According to GGA-PBE, a S_{W} (q = 0) center (next to 5 S and 1 Se) in a sheet of MoS5SeW2 (27-atom cell) (remark: doubtful) has an electron affinity (EA) of 4.86 eV.
At the r2SCAN+D3(BJ)-ATM level, an Al2GaInN4(100) slab in No. 82 (6.8 Å film) shows an electron affinity (EA) of 4.62 eV.
At the GGA-PBE level, a Cd2SeTe(11-20) slab in No. 160 (6.7 Å film) shows an electron affinity (EA) of 3.93 eV.
At the GGA-PBEsol level, a L11 CuNi(10-10) slab (6.4 Å film) shows an average nearest-neighbor distance ⟨dNN⟩ of 2.405 Å, a geometric slab thickness excluding atomic radii of 5.452 Å and a closest atom–atom distance of 2.357 Å.
According to GGA-PBE, SSeSn in No. 74 has an incompressibility of 34 GPa.
At the SevenNet-l3i5 (machine-learned potential) level, an Al_{In} (q = 0) center in Al2InSb6Sc3 in No. 99 (48-atom cell, from the pure elements) shows a formation enthalpy of -0.14 eV.
At the r2SCAN+D3(BJ)-ATM level, a 2H-CuGaO2(10-10) slab (12.7 Å film) shows a surface energy of 1.06 J/m2.
According to PBE+D3(BJ), a sheet of Ga2SeS in P3m1 (3 layers) has an average nearest-neighbor distance ⟨dNN⟩ of 2.409 Å, a distance between the outermost atomic planes of 20.33 Å and an average layer spacing d_avg of 7.807 Å.
According to GGA-PBE, a C2SiTa(10-10) slab in No. 186 (11.1 Å film) has a N(E) within ~0.2 eV of EF of 0.290 states/eV per atom.
According to PET-OMat-S (machine-learned potential), LiSrAl3P4 in P-43m has a cell volume per atom of 22.8 Å³ per atom.
According to GGA-PBE, a neutral Ga-on-Sb antisite (site 1 of 2) in Ga3AsSb2 in P3m1 (24-atom cell) has a N(E) within ~0.4 eV of EF of 0.200 states/eV per atom.
According to GGA-PBE, a v_{Li} (q = 0) center (10-fold site) in AsLi2PZn2 in No. 160 (under +1.2% of biaxial strain in the (0001) plane ({111} on the underlying cubic axes), 24-atom cell, from the pure elements) has a formation enthalpy of 1.62 eV.
According to LDA, a MoN2W(11-20) slab in No. 156 (7.2 Å film) has an average nearest-neighbor distance ⟨dNN⟩ of 1.961 Å, a geometric slab thickness excluding atomic radii of 6.113 Å and a closest atom–atom distance of 1.908 Å.
According to PBE+D3(BJ), a Cl_{S} center in MoS2Te2V in No. 187 (25% Cl) has a lattice parameter a of 3.280 Å, a lattice parameter c of 13.09 Å, a mean dopant–neighbour distance over the 3 closest atoms of 2.586 Å and a ΔV_atom/V_atom of 1.769 %.
At the PBE+D3(BJ) level, an Al_{Si} center in SSeSi in No. 156 (1 in 9) shows a lattice parameter a of 3.360 Å, a lattice parameter c of 5.950 Å, a mean dopant–neighbour distance over the 6 closest atoms of 2.460 Å and a ΔV_atom/V_atom of 0.633 %.
At the EAM (force field) level, an AgAu4(001) slab in No. 71 (14.7 Å film) shows a surface energy of 1.22 J/m2.
According to SevenNet-l3i5 (machine-learned potential), Hf4Nb2CN5 in P3m1 has an elastic constant C44 of 137.3 GPa and a Poisson's ratio (Voigt–Reuss–Hill average) of 0.318.
According to GGA-PBE, an AlN2Sc(110) slab in No. 123 (6.5 Å film) has an electron affinity (EA) of 2.43 eV.
According to GGA-PBE, Zn substituting for Li in ilmenite-type LiNbO3 in R-3 (1 in 8) (remark: doubtful) has a total magnetic moment per cell of 0.002 μB and a largest local magnetic moment (spin contribution) of 0.000 μB.
According to GFN1-xTB (tight binding), AlGa2In3N6 in No. 8 has a modulus of rigidity (Hill average) of 37.06 GPa, a VRH Young's modulus of 97.30 GPa, a maximum phonon frequency at Γ (simulation cell) of 501.6 cm⁻¹, a Poisson's ratio (Voigt–Reuss–Hill average) of 0.313, a Vickers hardness predicted by an empirical model of 5.596 GPa and a polycrystalline longitudinal elastic wave velocity vl of 4.945 km/s.
At the LDA level, a nanosheet of PbSe in No. 63 (3 layers) shows an ionisation energy of 4.74 eV.
According to GGA-PBEsol, a neutral W vacancy in TaWC in P3m1 (27-atom cell) has a N(E) within ~0.4 eV of EF of 0.356 states/eV per atom.
According to LDA, the (100) surface of Si3C2Ge in I-4m2 (6.5 Å film) has a vacuum work function of 4.64 eV.
According to LDA, a sheet of GeBiSbSe4 in R3m (2 layers) (remark: doubtful) has a vacuum work function of 5.82 eV.
At the LDA level, an orthorhombic Ag2Se(100) slab (9.0 Å film) (remark: doubtful: it includes the strain energy of another functional's geometry) shows a surface energy of 0.55 J/m2.
When MnSi2 (tetragonal) is measured, the density is 5.24 g/cm³. According to GGA-PBE, MnSi2 in No. 140 has a lattice parameter a of 5.683 Å, a lattice parameter c of 4.660 Å, a D_calc of 4.903 g cm⁻³, an average nearest-neighbor distance ⟨dNN⟩ of 2.410 Å and a closest atom–atom distance of 2.330 Å.
According to GGA-PBE, a neutral O vacancy (site 1 of 4) in ZrGe3O8 in Pmmm (36-atom cell, from the pure elements) (remark: doubtful: it includes the strain energy of another functional's geometry) has a formation enthalpy of 4.27 eV.
At the r2SCAN+D3(BJ) level, HfPt2S3Se2Te in No. 8 shows an E_form of -0.77 eV atom⁻¹.
At the GGA-PBE level, a BaF4Sr(11-20) slab in No. 166 (6.4 Å film) shows an ionisation energy of 6.13 eV.
According to GGA-PBEsol, a neutral O interstitial in stishovite (SiO2) in P42/mnm (24-atom cell, O-rich) has a formation enthalpy of 5.29 eV.
In the lab, CdTe (P63mc) shows a band gap of 1.47 eV (film, UV-Vis absorption). At the GGA-PBE level, the (11-20) surface of wurtzite CdTe in P63mc (9.3 Å film) shows a calculated minimum direct energy gap of 1.582 eV.
According to GGA-PBEsol, a CoNiRu(001) slab in No. 11 (12.3 Å film) has a vacuum work function of 5.37 eV.